First-principles data

At the PBEsol level, Au2Pb (space group Fd-3m) (-2% biaxial strain in the (001) plane) shows a V/N of 20.7 Å³/atom. Experiment gives unstrained Au2Pb (Fd-3m) a volume of 20.75 Å³/atom (diffraction).

At the PBE level, Ag shows a Poisson's ratio (Voigt–Reuss–Hill average) of 0.364, a longitudinal sound velocity vl (polycrystalline) of 3.594 km s⁻¹, a transverse wave speed cT in a polycrystalline solid of 1.661 km s⁻¹ and a θD^el of 213.1 K. As measured, it has a Poisson's ratio of 0.379 (polycrystal, drawn rod, static lateral contraction), a longitudinal speed of sound of 3.65 km/s (polycrystal, 295 K), a transverse speed of sound of 1590 m/s (from measured elastic properties) and a Debye temperature of 215 K (fcc, 298 K).

According to HSE06, ilmenite-type MnGeO₃ has a computed Eg^dir of 3.647 eV and a largest atomic spin magnetic moment of 4.556 μB. When it is measured, the ordered moment is 4.6 μB (for Mn, at 4.2 K, by neutron diffraction, on a powder).

At the r2SCAN level, Cs2ReCl6 (space group Fm-3m) shows a G_Hill of 6.87 GPa, a Hill-averaged Young's modulus of 17.43 GPa, a single-crystal elastic constant C11 of 19.33 GPa, a single-crystal elastic constant C12 of 9.19 GPa, a single-crystal elastic constant C44 of 8.42 GPa and a largest atomic spin magnetic moment of 2.485 μB.

According to r2SCAN, ordered TiSe₀.₅S₀.₅ (space group Pmm2) (biaxially strained by +2.4% in the (010) plane) (remark: doubtful) has a mean density of states in a window of roughly ±0.2 eV centred on EF of 0.158 states/eV per atom.

According to r2SCAN, Ge5Si11 (space group Pm) (+2% biaxial strain in the (010) plane) has a ΔE vs. the undeformed cell of 10.75 meV/atom and a mean in-plane stress (negative in compression) of 4.058 GPa.

According to RPBE, InSb ([111] axis strained uniaxially by +1.2%) has a computed bandgap energy of 0.00 eV. Measurements on unstrained InSb (F-43m) find a band gap of 0.16 eV.

At the r2SCAN+D3(BJ) level, HgPbTe₂ (space group R3m) shows a V/N of 38.2 Å³/atom.

At the GFN1-xTB (tight binding) level, C (space group R-3m) (biaxially strained by -1% in the (0001) plane) shows a V/N of 8.5 Å³/atom. Experiment gives unstrained C (Fd-3m) a volume of 5.67 Å³/atom (303 K, diffraction).

At the PBE level, Sn₂CTe₆ (space group C222) (remark: doubtful: it includes the strain energy of another functional's geometry) shows a formation enthalpy of 0.48 eV/atom.

At the MACE-MPA-0 (machine-learned potential) level, ZnMnCd₂S₄ (space group Cm) shows a formation enthalpy of -0.66 eV/atom.

At the PBE level, Sn₂Mg₂SiO₈ (space group C2/m) shows a formation enthalpy of -2.04 eV/atom.

According to PBEsol, SiGe₂C (space group P-4m2) ([100] axis strained uniaxially by +1.5%) has a lowest ω_opt(Γ) (< 0 if imaginary) of 118.6 cm⁻¹.

At the LDA level, CuMoP2S6 (space group C2) shows a V/N of 18.1 Å³/atom.

According to r2SCAN, β-In₂CdSe₄ (space group I-4) has a single-crystal elastic constant C33 of 43.84 GPa, a single-crystal elastic constant C44 of 23.04 GPa, a Poisson's ratio (Voigt–Reuss–Hill average) of 0.280, a longitudinal sound velocity vl (polycrystalline) of 3.095 km s⁻¹, a transverse wave speed cT in a polycrystalline solid of 1.712 km s⁻¹ and a θD^el of 184.0 K.

According to PBEsol, a sheet of CrOCl has an electron affinity of 4.90 eV.

At the PBEsol level, Sn₂Sc₂O₇ (space group Fd-3m) (at 6 gigapascals) shows a V/N of 11.3 Å³/atom.

At the PET-OMat-S (machine-learned potential) level, CuCsRbBr₄ (space group I-4m2) shows a V/N of 41.4 Å³/atom.

At the PBEsol level, GeSn3O8 (space group P2/m) shows a conduction-band effective mass of 0.19 m₀.

At the PBEsol level, Na₅In₃O₄ (space group Pmm2) (remark: doubtful: it includes the strain energy of another functional's geometry) shows a formation enthalpy of -1.02 eV/atom.

According to SevenNet-0 (machine-learned potential), ordered Cd₀.₁Zn₀.₉ (space group Amm2) (remark: doubtful: it relaxed to a cell whose proportions differ from the given one's by over 8%) has an incompressibility of 57 GPa.

At the PBE level, Fe₄ZrBaP₄ (space group C2/m) (biaxially strained by -1.6% in the (100) plane) shows a longest Zr–X distance (X = first-shell neighbor) of 3.297 angstrom and a strain perpendicular to the (100) plane of 6.165 %.

According to rVV10, MgGe2PbO5 (space group P3m1) (at 1.5 GPa) has a (V − V0)/V0 of -3.865 %.

At the PBEsol level, TiSi3O8 (space group R-3m) (R-3m order with 38% unlike pairs) shows a V/N of 18.7 Å³/atom.